{"formula": "Zr2NbN3", "sg": "P-3m1", "case": "+2% biaxial strain in (0001), no Poisson relaxation", "xc": "PBEsol", "remark": "doubtful", "energy relative to the unstrained cell [meV/atom]": 17.22}
{"formula": "Nb3Fe2Ga6", "sg": "Pmmn", "xc": "PBE", "volume [Å³/atom]": 15.4}
{"formula": "CuS", "sg": "P63mc", "xc": "AM05", "calculated band gap [eV]": 0.00}
{"formula": "Li2PbSiSe4", "sg": "Pmm2", "case": "at 2 GPa", "xc": "MACE-MPA-0 (machine-learned potential)", "remark": "doubtful: it relaxed to a cell whose proportions differ from the given one's by over 8%", "volume [Å³/atom]": 21.6}
{"formula": "Ca2WTeO8", "sg": "I-4", "case": "(100)-plane biaxial strain: -2%", "xc": "r2SCAN", "mean electron mass [m_e]": 1.19}
{"formula": "YScIn2O6", "sg": "P-3m1", "xc": "MACE-MPA-0 (machine-learned potential)", "remark": "without LO-TO splitting", "top optical phonon [cm-1]": 599}
{"formula": "YGaAlN3", "sg": "Cm", "case": "+3% axial strain along [100] at fixed cross-section", "xc": "MACE-MPA-0 (machine-learned potential)", "energy relative to the unstrained cell [meV/atom]": 8.329, "uniaxial stress, positive in tension [GPa]": 6.615}
{"formula": "BeZnS2", "sg": "R3m", "case": "+2% biaxial strain in the (0001) plane", "xc": "LDA", "calculated smallest direct gap [eV]": 3.054}
{"formula": "Pb3SnSeTe3", "sg": "P4/mmm", "case": "+1% uniaxial strain along [110]", "xc": "GFN1-xTB (tight binding)", "energy relative to the unstrained cell [meV/atom]": 2.653, "uniaxial stress, positive in tension [GPa]": 3.017}
{"formula": "ordered In0.5Ga1.5O3", "sg": "Cm", "xc": "vdW-DF2", "remark": "doubtful", "hole mass (harmonic mean over directions) [m_e]": 2.646}
{"formula": "Re3Mn3Pt2", "sg": "P-6m2", "xc": "PET-OMat-S (machine-learned potential)", "energy of formation [eV/atom]": -0.14}
{"formula": "Ga2B3N4As", "sg": "Imm2", "xc": "r2SCAN", "remark": "doubtful", "hole mass (harmonic mean over directions) [m_e]": 0.337}
{"formula": "Ta2Mo2SeTe7", "sg": "Pm", "case": "+2.25% biaxial strain in (001), no Poisson relaxation", "xc": "r2SCAN+rVV10", "density of states within about 0.4 eV of the Fermi level [states/eV per atom]": 0.445, "energy relative to the unstrained cell [meV/atom]": 12.25, "mean in-plane stress, positive in tension [GPa]": 3.307}
{"formula": "1T-HfSe2", "sg": "P-3m1", "case": "at 2 GPa", "xc": "PET-OMat-S+D3(BJ) (machine-learned potential)", "remark": "without LO-TO splitting", "top optical phonon [cm-1]": 227}
{"formula": "Ba2ZrSnO6", "sg": "Fm-3m", "xc": "HSE06", "calculated smallest direct gap [eV]": 5.413, "measured": "BaZr0.5Sn0.5O3 (alloy, Pm-3m): band gap = 4.2 eV (UV-vis diffuse reflectance at room temperature)"}
{"formula": "khatyrkite (Al2Cu)", "xc": "PBEsol", "energy of formation [eV/atom]": -0.18, "measured": "formation enthalpy = -40.2 kJ/mol (θ)"}